{"compound": "Zr7C2N5", "space_group": "No. 2", "system": "sulfur replacing nitrogen (site 1 of 3), on 1 of 10 sublattice sites", "method": "DFT (LDA)", "remark": "doubtful: it includes the strain energy of another functional's geometry", "energy of substitution [eV]": 2.2}
{"compound": "LN-type SnZnO3", "system": "iridium replacing tin, on 1 of 8 sublattice sites", "method": "MS0", "remark": "doubtful: it includes the strain energy of another functional's geometry", "energy of substitution [eV]": 4.3}
{"compound": "intermetallic Hf2FeIn(110) surface", "space_group": "No. 123", "system": "6.4-Å-thick slab", "method": "DFT-HSE06", "remark": "doubtful", "density of states within about 0.2 eV of the Fermi energy [states/eV per atom]": 0.658}
{"compound": "intermetallic Mg2Pd4In3", "space_group": "No. 164", "method": "DFT-r2SCAN", "lattice constant a [angstrom]": 4.570, "unit-cell edge length c [angstrom]": 8.686}
{"compound": "Mg4La5Al", "space_group": "P4/mmm", "system": "(110) surface, 8.2 Å film", "method": "DFT-PBEsol", "surface energy per unit area [J/m²]": 0.9}
{"compound": "AgNCO", "space_group": "No. 11", "system": "germanium replacing oxygen, on 1 of 8 sublattice sites", "method": "r2SCAN+D3(BJ)", "cell spin magnetic moment [Bohr magnetons]": 2}
{"compound": "ScTaN2 (scandium tantalum nitride)", "space_group": "No. 194", "system": "(11-20) face, 7.6-Å-thick slab", "method": "DFT-r2SCAN", "surface energy per unit area [J/m²]": 3.0}
{"compound": "intermetallic La5Ag4", "space_group": "No. 12", "method": "DFT-PBEsol", "θ_D^el [K]": 146.2}
{"compound": "intermetallic Mg2ScZn", "space_group": "No. 216", "system": "neutral antisite scandium on the magnesium sublattice (next to 4 Mg and 4 Zn), 32-atom supercell, referenced to the pure elements", "method": "r2SCAN+D3(BJ)", "energy of formation [eV]": -0.1}
{"compound": "Ca3Ni7Si2 (calcium nickel silicide)", "space_group": "No. 166", "method": "DFT-r2SCAN", "density of states within about 0.4 eV of the Fermi energy [states/eV per atom]": 0.533, "modulus of rigidity (Hill average) [GPa]": 50.84, "E_VRH [GPa]": 131.9, "ν (Hill average)": 0.297, "longitudinal wave velocity of the polycrystalline aggregate [km s⁻¹]": 5.623, "S-wave velocity of the polycrystalline material [km s⁻¹]": 3.020}
{"compound": "ringwoodite (Mg2SiO4)", "system": "tellurium replacing silicon, on 1 of 8 sublattice sites", "method": "DFT-r2SCAN", "lattice constant a [angstrom]": 8.156, "average of the 4 shortest interatomic distances from the doping site [angstrom]": 2.028, "ΔV_atom/V_atom [%]": 3.554}
{"compound": "HfO2", "space_group": "Pca21", "method": "DFT-r2SCAN", "lattice constant a [angstrom]": 5.223, "lattice constant b [angstrom]": 5.009, "unit-cell edge length c [angstrom]": 5.037}
{"compound": "TiNb4", "space_group": "C2/m", "system": "(110) surface, 13.0 Å film", "method": "optB86b-vdW", "workfunction [eV]": 4.2}
{"compound": "GaAg2BO4(100) surface", "space_group": "No. 82", "system": "4.8-Å-thick slab", "method": "r2SCAN+rVV10", "ionization potential (IP) [eV]": 4.9}
{"compound": "Sr2TaNbO6 (strontium tantalum niobium oxide)", "space_group": "No. 123", "system": "neutral tantalum monovacancy, 40-atom simulation cell", "method": "DFT-r2SCAN", "density of states within about 0.4 eV of the Fermi energy [states/eV per atom]": 0.153}
{"compound": "SrLaF5 (strontium lanthanum fluoride)", "space_group": "No. 123", "method": "DFT-HSE06", "calculated E_g [eV]": 7.6}
{"compound": "fct PtFe", "method": "DFT-PBEsol", "density of states within about 0.4 eV of the Fermi energy [states/eV per atom]": 0.778, "spin polarisation near the Fermi level [%]": -27.76, "largest on-site spin moment [Bohr magnetons]": 2.904, "measured": "ordered moment = 2.8 μB (for Fe, by neutron diffraction, on a bulk sample)"}
{"compound": "HgHI", "space_group": "No. 1", "system": "nanosheet, 1L", "method": "GLLB-SC", "CBM effective mass [m_e]": 0.33}
{"compound": "intermetallic VW8(110) surface", "space_group": "No. 139", "system": "19.9-Å-thick slab", "method": "DFT-PBEsol", "surface energy per unit area [J/m²]": 3.5}
{"compound": "BaRh2GaAs", "space_group": "I4mm", "system": "Hg substituting for Ga, 1 in 5", "method": "DFT-r2SCAN", "density of states within about 0.4 eV of the Fermi energy [states/eV per atom]": 0.312}
{"compound": "Ta2RuNiSn2", "space_group": "I-42d", "system": "(110) surface, 6.4 Å film", "method": "DFT-r2SCAN", "calculated E_g [eV]": 0.0}
{"compound": "intermetallic Sc2NiAl(110) surface", "space_group": "No. 123", "system": "9.1-Å-thick slab", "method": "DFT-r2SCAN", "density of states within about 0.2 eV of the Fermi energy [states/eV per atom]": 0.775}
{"compound": "MoW2Se2Te4", "space_group": "No. 187", "system": "niobium replacing molybdenum, on 1 of 4 sublattice sites", "method": "rVV10", "remark": "doubtful", "cell spin magnetic moment [Bohr magnetons]": 0.100, "largest on-site spin moment [Bohr magnetons]": 0.022}
{"compound": "MAX-phase GaTi2N(10-10) surface", "system": "10.3-Å-thick slab", "method": "PET-OMat-S (machine-learned potential)", "surface energy per unit area [J/m²]": 2.3}